Calculations on orthorhombic BaAg2GeTe4 [I222] with r²SCAN yield a formation energy of -0.61 eV per atom.

Calculations on the (001) face of monoclinic Zr4BN2 [C2/m] (slab: large) with r²SCAN yield a r2SCAN-calculated fluorine adsorption energy ΔE_F of -3.484 eV.

When Ga (Cmce) is measured, the work function is 4.12 eV (photoelectric). With r2SCAN+rVV10, we obtain for the (110) face of orthorhombic Ga [Cmce] a work function of 4.49 eV.

Calculations on tetragonal ordered Mg0.8Hg0.2S [I-4] with r²SCAN yield a compression modulus of 59 GPa.

Experiment gives AgFeO2 (R-3m) a volume of 12.39 Å³/atom (diffraction). Calculations on 2H-AgFeO2 with r2SCAN+U yield a mean atomic volume of 12.5 Å³ per atom.

With a hydrogen-like model (on r2SCAN's band mass), we obtain for Ga on Ge's site in MgGeAs2 [I-42d] (remark: a hydrogen-like estimate) an acceptor charge transition level referenced to the VBM of 0.03 eV and a depth of the deepest CTL from the closest band edge of 0.03 eV.

Calculations on delafossite CuGaO2 [R-3m] with HSE06 yield a hole Fermi surface complexity factor (HSE06) of 13.1, a minimum effective mass of holes over all directions at the HSE06 level of 1.63 m_0, a maximum effective mass of holes over all directions with the HSE06 hybrid functional of 4.32 m_0, a minimum same-k energy spacing between the topmost valence band and the next near the valence band maximum in HSE06 of 1.18 eV, an assured hole complexity factor calculated with the HSE06 hybrid functional of 13.1 and an assured hole DOS mass m_dh calculated with the HSE06 hybrid functional of 10.24 m_0.

With r²SCAN, we obtain for TlSe-type In0.5Ga0.5Te [I4/mcm] (spin-paired calculation) a volumetric mass density of 5.88 g/cm³ and an E_coh per atom of 2.70 eV per atom.

Calculations on orthorhombic SrPtGa [Pnma] with r²SCAN yield a mean atomic volume of 21.9 Å³ per atom.

With r²SCAN, we obtain for hexagonal BaGe3 [P63/mmc] a volumetric mass density of 5.65 g/cm³, a decomposition energy (negative if stable) of 84 meV/atom, an E_coh per atom of 3.80 eV per atom and a total density of states (TDOS) at E_F of 0.34 per eV per atom.

Calculations on In3AsP2 [Cc] with HSE06 yield a calculated smallest direct gap of 1.02 eV, a calculated band gap with SOC of 0.95 eV, a volumetric mass density of 5.01 g/cm³ and a decomposition energy (negative if stable) of 4 meV/atom.

In the lab, Sr2CuGaO3S (P4/nmm) shows a band gap of 2.43 eV (powder, diffuse reflectance). Calculations on tetragonal Sr2CuGaO3S [P4/nmm] with HSE06 yield a calculated smallest direct gap of 2.04 eV and a calculated band gap with SOC of 2.03 eV.

Calculations on ScZn15Ge16P32 [I-4] with HSE06 yield a calculated energy gap of 0.30 eV.

Calculations on the (01-13) face of trigonal TaVC [P3m1] with r²SCAN yield a γ_surf of 3.03 J/m2.

Calculations on the (112) face of tetragonal Pr5Si3 [I4/mcm] with r²SCAN yield a γ_surf of 0.98 J/m2.

Calculations on monoclinic Ti2VO5 [C2/c] with r2SCAN+U+rVV10 yield a volumetric mass density of 4.43 g/cm³ and a decomposition energy (negative if stable) of 13 meV/atom.

With r2SCAN+rVV10, we obtain for monoclinic Nb4Rh2Te13 [C2/m] a formation energy of -0.47 eV per atom.

Calculations on monoclinic Ag2CdSiTe4 [Pc] with HSE06 yield a magnetic moment of 0.00 μ_B/atom.

Calculations on a Tl-on-Si substitution in monoclinic ordered ZnSiSb0.5As1.5 [C2] with the study of a defect (r2SCAN, against HSE06's band edges) yield a ΔE_f of the defect at midgap under optimal growth conditions for its formation of 0.88 eV.

With r²SCAN, we obtain for the (101) face of monoclinic Ti3VMo [C2/m] a work function of 3.58 eV.

Calculations on the (211) face of orthorhombic BaMnO4 [Pnma] with r²SCAN yield a γ_surf of 0.37 J/m2.

With LDA, we obtain for rhombohedral TiVC2 [R-3m] a modulus of elasticity in shear of 227 GPa and a Young modulus of 550 GPa.

With r²SCAN, we obtain for InTa2Se2S2 [Imm2] a magnetic moment of 0.00 μ_B/atom.

Calculations on monoclinic Sc5Ga3 [C2/m] with r²SCAN yield a volumetric mass density of 4.31 g/cm³, a decomposition energy (negative if stable) of 9 meV/atom, an E_coh per atom of 4.18 eV per atom and a total density of states (TDOS) at E_F of 0.80 per eV per atom.